Computed values

## Co4AgSe8 (cobalt silver selenide) (space group #216), (001) facet, 10.0 Å slab
HSE results
calculated energy band gap: 0.00 eV

## Co3Cu intermetallic (space group #123)
OFR2 results
D(E) averaged from about 0.2 eV below to about 0.2 eV above EF: 0.857 states/eV per atom
⟨vF⟩: 3.276 10⁵ m/s
spin polarisation near the Fermi level: -67.82 %
largest atomic spin magnetic moment: 1.714 Bohr magnetons

## Pd4Ni2Si5Ge3 (space group #8)
r²SCAN results
calculated energy band gap: 0.00 eV

## Mg3LaY2Ir3 intermetallic (space group #38)
PET-OMat-S (machine-learned potential) results
formation energy per atom: -0.65 eV per atom

## Ru4Rh3Ni intermetallic (space group #187), (11-20) facet, 4.0 Å slab
r²SCAN results
workfunction: 4.43 eV

## CoNiV4Se8 (cobalt nickel vanadium selenide) (space group #2)
MACE-MPA-0 (machine-learned potential) results
shear modulus (VRH average): 42.06 GPa
Young's modulus (Voigt–Reuss–Hill average): 104.2 GPa
highest zone-center phonon frequency of the computed cell: 277.6 cm⁻¹
ΔH_mix relative to NiV2Se4 (C2/m) and CoV2Se4 (C2/m): 0.386 meV per atom
isotropic Poisson ratio (VRH): 0.239
longitudinal sound velocity vl (polycrystalline): 4.357 km s⁻¹

## Nb5Cr4Al intermetallic (space group #123), (110) facet, 8.8 Å slab
HSE results
D(E) averaged from about 0.2 eV below to about 0.2 eV above EF: 0.561 states/eV per atom

## AgBO2 (space group I-42d), (110) surface, 4.9 Å film
GGA-PBEsol results
surface formation energy: 0.38 J/m2

## AgAlO2 (silver aluminum oxide) (space group #122), (110) facet, 10.5 Å slab
GGA-PBEsol results
surface formation energy: 1.36 J/m2

## MgVGe (space group P4/nmm)
r²SCAN results
D(E) averaged from about 0.2 eV below to about 0.2 eV above EF: 0.518 states/eV per atom

## MnGa3 intermetallic (space group #69)
r²SCAN results
remark: doubtful: two programs disagree under PBEsol
bulk modulus: 67 GPa

## ZrAl2Si (zirconium aluminum silicide) (space group #139), (100) facet, 3.8 Å slab
r²SCAN results
⟨dNN⟩: 2.712 angstrom
slab thickness between the outermost nuclei: 2.383 angstrom
closest atom–atom distance: 2.677 angstrom

## La2AsTe (space group #166), neutral Te_As defect, 28-atom host supercell
rMS-RPBEl results
D(E) averaged from about 0.4 eV below to about 0.4 eV above EF: 0.427 states/eV per atom

## CaP2O4H4 (space group #15)
rVV10 results
calculated widest gap in the density of states around EF: 5.283 eV
calculated E_LUMO − E_HOMO: 5.283 eV

## Ta2VRu5 intermetallic (space group #55), neutral Va_V defect, 32-atom supercell, referenced to the pure elements
BEEF-vdW results
remark: doubtful: it includes the strain energy of another functional's geometry
energy of formation: 3.00 eV

## Ta3NbNi8Cu4 intermetallic (space group #42)
r²SCAN results
D(E) averaged from about 0.4 eV below to about 0.4 eV above EF: 0.547 states/eV per atom
ΔH_mix relative to NbNi2Cu (Pmmn) and TaNi2Cu (Pmmn): 0.051 meV per atom

## Ca2Cu4ZnSi3 (calcium copper zinc silicide) (space group #115), neutral Va_Si defect (4-fold site), 30-atom supercell, referenced to the pure elements
GGA-PBEsol results
energy of formation: 2.05 eV

## NbRuGe (niobium ruthenium germanide) (space group #187), (11-20) facet, 8.5 Å slab
MGGAC results
calculated energy band gap: 0.00 eV

## Cu2SnCl6 (copper tin chloride) (space group #146), two-dimensional (2D) nanosheet, 4 layers thick
HSE06+D3 results
remark: doubtful
ionization potential: 6.83 eV

## YMoN3 (yttrium molybdenum nitride) (space group #26), (110) facet, 12.1 Å slab
HSE12s results
ionization potential: 6.75 eV

## Mg4IrCu2, (0001) film, about 14 Å thick (on the ordered crystal's own axes), with Cd for the outermost Mg
WC results
D(E) averaged from about 0.2 eV below to about 0.2 eV above EF: 0.543 states/eV per atom

## Sc3SnO (scandium tin oxide) (space group #221)
HSE03 results
D(E) averaged from about 0.4 eV below to about 0.4 eV above EF: 0.832 states/eV per atom

## Zn2SnGeN4 (space group Pmn21), S substituting for N (site 1 of 3), 1 in 16
HSE results
calculated widest gap in the density of states around EF: 1.632 eV
calculated E_LUMO − E_HOMO: 0.000 eV

## BiNbO4 (bismuth niobium oxide) (space group #2), Sr_Bi defect (6-fold site), x_Sr = 12.5%
HSE results
calculated widest gap in the density of states around EF: 3.688 eV
calculated E_LUMO − E_HOMO: 0.000 eV
experiment: BiNbO4 (P-1): optical gap 3.36 eV (at an unstated temperature, by diffuse reflectance, on a polycrystal)

## Ta2O5 (tantalum oxide) (space group #65), As_Ta defect, substituted fraction x = 1/12
DD-RSH-CAM results
calculated widest gap in the density of states around EF: 4.847 eV
calculated E_LUMO − E_HOMO: 4.847 eV
experiment: Ta2O5 (phase not stated): band gap 4.0 eV (n-type)

## Hf2TiVO8 (hafnium titanium vanadium oxide) (space group #47)
GGA-PBEsol results
a: 3.086 angstrom
lattice parameter b: 6.584 angstrom
lattice parameter c: 6.639 angstrom

## Ta3W4 (space group I4/mmm), neutral Ta vacancy (14-fold site), 35-atom cell
r2SCAN+SOC results
D(E) averaged from about 0.4 eV below to about 0.4 eV above EF: 0.641 states/eV per atom

## Y3GeC (space group Cmcm), (100) surface, 5.5 Å film
LDA results
remark: doubtful: the cells may differ in a second way, such as a distortion that only some of them made, so their differences needn't come from the stated change
workfunction: 2.02 eV

## Sc6InGaN8 (scandium indium gallium nitride) (space group #5)
GGA-PBEsol results
mh* (harmonic average over directions): 0.524 m0
ΔH_mix relative to Sc3InN4 (C2/c) and Sc3GaN4 (C2/c): 7.091 meV per atom

## β-Al2TiO5 (space group Cmcm), W substituting for Ti, 1 in 6
LDA results
remark: doubtful: it includes the strain energy of another functional's geometry
substitutional energy: 5.34 eV

## SiBi3O7 (space group #173), neutral Va_O defect (3-fold site), 44-atom host supercell
LDA results
D(E) averaged from about 0.4 eV below to about 0.4 eV above EF: 0.372 states/eV per atom

## LiLuNiSn (space group F-43m), neutral Li vacancy, 32-atom cell
r²SCAN results
avg. 1NN radial relaxation around the defect (+ outward, − inward): -0.072 angstrom
largest displacement magnitude among host-lattice atoms: 0.159 angstrom